Simulation summary

ZnGeO2 (No. 62) by r2SCAN+rVV10 → theoretical VBM–CBM gap 1.32 eV
BiSb3Zr4O14 (No. 166) by MACE-MPA-0+D3(BJ) (machine-learned potential) → elastic modulus C44 75.12 GPa, Voigt-Reuss-Hill Poisson ratio ν_VRH 0.311, longitudinal sound velocity v_l (polycrystalline) 6.458 km/s, speed of sound (shear waves, polycrystal) 3.382 km/s, Debye temperature from elastic wave velocities 469.2 K
SrTiSn2Si2 (No. 38) by PBEsol → formation energy -0.04 eV/atom
Rh2Ni3Al10 (P4/mmm) by PBE → V/N 16.0 A^3/atom
Li2TiWO6 (No. 146) by HSEsol → theoretical smallest valence-to-conduction band gap at the same k-point 4.317 eV
Co2Pt2PbGe (No. 187) by r²SCAN (remark: doubtful) → formation energy 0.12 eV/atom
6H-zinc sulphide, started as P63mc (form 2) by HSE06@PBE → theoretical smallest valence-to-conduction band gap at the same k-point 3.172 eV [experiment: band gap 3.84 eV (6H)]
HgNCl (No. 14), at 4 GPa by r²SCAN → V/N 22.1 A^3/atom
RbKAl2Br8 (No. 65) by LDA → reciprocal of the direction-averaged inverse hole effective mass 2.458 mₑ
TiMn4Al8 (No. 139), +6.75% shear strain between [110] and [001] by r²SCAN → theoretical VBM–CBM gap 0.00 eV
HZO (HfZrO4) (No. 125), on the lattice of HfTiO4 by r²SCAN → electron band mass 0.81 mₑ
delta′-NbN (P63/mmc) by LDA → B_0 358 GPa [experiment: NbN (hexagonal epsilon-NbN, P63/mmc): bulk modulus 373.3 GPa (ceramic, 300 K, ultrasonic interferometry)]
DyFePb (Pnma) by PBE → length of lattice vector a 7.381 Å, b lattice parameter 4.677 Å, length of lattice vector c 7.813 Å
hexagonal diamond Si (P63/mmc), -0.5% uniaxial strain along [1-100] by PET-OMat-S (machine-learned potential) (remark: without LO-TO splitting) → highest-frequency Γ mode without LO–TO splitting 508 cm-1 [experiment: unstrained Si (4-layer polytype, P63/mmc): highest zone-centre phonon 516 cm⁻¹ (powder, Raman at room temperature)]
Ta4NbC5 (No. 166) by PBEsol → density of states within about 0.2 eV of the Fermi energy 0.340 states/eV per atom
fcc titanium by PBEsol → elastic modulus C44 57.09 GPa